Compound & Symmetry & Functional & Remark & Highest zone-center phonon [cm⁻¹] & lab value \\
\hline
HfZrN2 & Pmmn & GGA-PBEsol & without LO-TO splitting & 654 & - \\
Ga2TeSe & P3m1 & PET-OMat-S+D3(BJ) (machine-learned potential) & without LO-TO splitting & 285 & - \\
W2MoSi6 & I4/mmm & PET-OMat-S (machine-learned potential) & without LO-TO splitting & 431 & - \\
ZnSiBi2 & R3m & PET-MAD-S 1.6 (machine-learned potential) & without LO-TO splitting & 329 & - \\
LaVN2F2 & Imma & PET-MAD-S 1.6 (machine-learned potential) & without LO-TO splitting & 992 & - \\
MgSiO3 & C2/m & SevenNet-0+D3(BJ) (machine-learned potential) & without LO-TO splitting & 1025 & MgSiO3 (R-3): highest zone-centre phonon = 802 cm⁻¹ (powder, 293 K, Raman spectroscopy) \\
LaNiBP & P4/nmm & MACE-MPA-0 (machine-learned potential) & without LO-TO splitting & 542 & - \\
Ni2GeSi & Pmn21 & GGA-PBEsol & without LO-TO splitting & 396 & - \\
rhombohedral graphite (C) & R-3m & rev-vdW-DF2 & without LO-TO splitting & 1558 & C (diamond, Fd-3m): highest zone-centre phonon = 1332 cm⁻¹ (single crystal, Raman) \\
NiCuAl & I4mm & MACE-MPA-0 (machine-learned potential) & without LO-TO splitting & 291 & - \\
WMo2Si6 & C222 & LDA & without LO-TO splitting & 423 & - \\
NaCaLaI6 & P312 & PET-OMat-S+D3(BJ) (machine-learned potential) & without LO-TO splitting & 162 & - \\
Ta3Ge2Si4 & C222 & GGA-PBE & without LO-TO splitting & 395 & - \\
CaZrAl2Pb2 & I4mm & LDA & without LO-TO splitting & 292 & - \\
ScCu2N2I & P-6m2 & GGA-PBEsol & without LO-TO splitting & 431 & - \\
W3GeSi5 & Imm2 & PET-MAD-S 1.6 (machine-learned potential) & without LO-TO splitting & 450 & - \\
Pb3CdTe4 & C2/m & PET-OMat-S (machine-learned potential) & without LO-TO splitting & 106 & - \\
TiReFeCo & P4mm & LDA & without LO-TO splitting & 286 & - \\
Fe3Co2Pt & P4/mmm & SevenNet-0 (machine-learned potential) & without LO-TO splitting & 270 & - \\
In4Se3S & Cm & MACE-MPA-0+D3(BJ) (machine-learned potential) & without LO-TO splitting & 268 & - \\
W2Se3Te & C2/m & MACE-MPA-0+D3(BJ) (machine-learned potential) & without LO-TO splitting & 278 & - \\
CaBe2CS & P3m1 & GGA-PBE & without LO-TO splitting & 840 & - \\
InGaS2 & R3m & PBE+D3(BJ) & without LO-TO splitting & 328 & - \\
In5P3Sb2 & I-4m2 & PET-OMAD-S (machine-learned potential) & without LO-TO splitting & 295 & - \\
AuCuSn2 & Imm2 & PET-OMat-S (machine-learned potential) & without LO-TO splitting & 213 & - \\
MnNiTe2 & R-3m & SevenNet-l3i5 (machine-learned potential) & without LO-TO splitting & 209 & - \\
Ru3Ni & Pmmm & PET-OMat-S (machine-learned potential) & without LO-TO splitting & 225 & - \\
HfMoP2 & Imm2 & PET-MAD-S 1.6 (machine-learned potential) & without LO-TO splitting & 372 & - \\
TiMoSi2 & Pmn21 & PET-OMat-S (machine-learned potential) & without LO-TO splitting & 426 & - \\
Hf2TiC3 & P-3m1 & GGA-PBEsol & without LO-TO splitting & 680 & - \\
Ti2SiTe6 & C2/m & PET-OMat-S (machine-learned potential) & without LO-TO splitting & 270 & - \\
CrSnO4 & Cmmm & PET-OMat-S (machine-learned potential) & without LO-TO splitting & 717 & - \\